1. Zr₂Ag (space group I4/mmm, #139): r²SCAN volume per atom 21 Å³/atom [observed: volume = 21.08 Å³/atom (diffraction)]
2. AlSb (space group F-43m): rSCAN volume per atom 29 Å³/atom [observed: volume = 28.86 Å³/atom (diffraction)]
3. ZrNi₂Si₂ (space group Fmmm, #69): PET-OMAD-S (machine-learned potential) volume per atom 13 Å³/atom [observed: ZrNi2Si2 (I4/mmm): volume = 13.61 Å³/atom (diffraction)]
4. zinc-blende GaAs (space group F-43m), at 4 GPa: PET-OMAD-S (machine-learned potential) volume per atom 22 Å³/atom [observed: GaAs (F-43m) at ambient pressure: volume = 22.59 Å³/atom (diffraction)]
5. ScAlIn₂ (space group P4/mmm, #123): GGA-PBE volume per atom 21 Å³/atom
6. anti-CdI2-type Ag₂F, +2% strain applied along the [1-100] axis: MACE-MPA-0 (machine-learned potential) volume per atom 15 Å³/atom [observed: unstrained Ag2F (P-3m1): volume = 14.56 Å³/atom (diffraction)]
7. B2 ScAg: WC volume per atom 19 Å³/atom [observed: volume = 19.86 Å³/atom (diffraction)]
8. rock-salt SrSe (space group Fm-3m), -0.75% uniaxial strain along [001]: GGA-PBEsol volume per atom 30 Å³/atom [observed: unstrained SrSe (Fm-3m): volume = 30.23 Å³/atom (diffraction)]